First-principles data

* delafossite PdCrO2: MS2 cell length a 2.912 Å, c-axis length 18.139 Å [experimental value: a = 2.923, c = 18.093 Å (delafossite, 300 K, hexagonal setting, synchrotron X-ray powder diffraction)]
* h-TbInO3: rev-vdW-DF2 cell length a 6.330 Å, c-axis length 12.324 Å [experimental value: a = 6.309, c = 12.307 Å (273 K, diffraction)]
* SeO2 [P42/mbc]: BLYP cell length a 9.113 Å, c-axis length 5.310 Å [experimental value: a = 8.364, c = 5.064 Å (tetragonal)]
* BaLa2In2S7 [Pbam]: optB88-vdW cell length a 11.651 Å, lattice parameter b 12.477 Å, c-axis length 4.085 Å
* RbH2PO4 [I-42d]: LDA cell length a 7.439 Å, c-axis length 7.048 Å [experimental value: a = 7.58, c = 7.28 Å (H2_2 (KH2PO4 type))]
* Li2SiO3 [Cmc21]: r2SCANh cell length a 9.334 Å, lattice parameter b 5.351 Å, c-axis length 4.651 Å [experimental value: a = 9.394, b = 5.404, c = 4.649 Å (298 K, diffraction, on the paper's own axes)]
* CsDyCdSe3 [Cmcm]: BLYP cell length a 4.395 Å, lattice parameter b 16.836 Å, c-axis length 11.477 Å [experimental value: a = 4.242, b = 15.827, c = 11.083 Å (153 K, diffraction, on the paper's own axes)]
* ZrSiO4 [I41/amd]: vdW-DF3-opt2 cell length a 6.630 Å, c-axis length 6.013 Å [experimental value: a = 6.604, c = 5.979 Å (zircon, powder, synthetic, undoped, X-ray diffraction)]
* InBr3 [C2/m]: PBE cell length a 6.933 Å, lattice parameter b 12.008 Å, c-axis length 7.583 Å, β angle 106.25 degrees [experimental value: a = 6.646, b = 11.641, c = 6.633 Å (diffraction, on the paper's own axes)]
* 1T-ZrS2 [P-3m1]: r2SCAN+rVV10 cell length a 3.674 Å, c-axis length 5.860 Å [experimental value: a = 3.662 Å (hexagonal)]
* Ba3Er2P4S16 [Pbcn]: r2SCAN+D4 cell length a 19.112 Å, lattice parameter b 10.247 Å, c-axis length 12.583 Å [experimental value: a = 19.078, b = 10.241, c = 12.568 Å (293 K, diffraction, on the paper's own axes)]
* hexagonal Ce2O3: r2SCAN+U cell length a 3.877 Å, c-axis length 6.091 Å [experimental value: a = 3.88, c = 6.06 Å (D5_2 type, trigonal)]
* Pb7Bi4Se13 [C2/m]: r2SCAN-L cell length a 14.226 Å, lattice parameter b 4.267 Å, c-axis length 23.943 Å, β angle 96.78 degrees [experimental value: a = 13.991, b = 4.262, c = 23.432 Å (300 K, on the paper's own axes)]
* NaI [Fm-3m]: OFR2 cell length a 6.379 Å [experimental value: a = 6.47 Å (298 K)]
* CsNbB2O6 [Pmn21]: PBEsol cell length a 7.575 Å, lattice parameter b 3.975 Å, c-axis length 9.757 Å [experimental value: a = 7.527, b = 3.988, c = 9.717 Å (diffraction, on the paper's own axes)]
* tetragonal BiOCl [P4/nmm]: rev-vdW-DF2 cell length a 3.914 Å, c-axis length 7.389 Å [experimental value: a = 3.886 Å (powder)]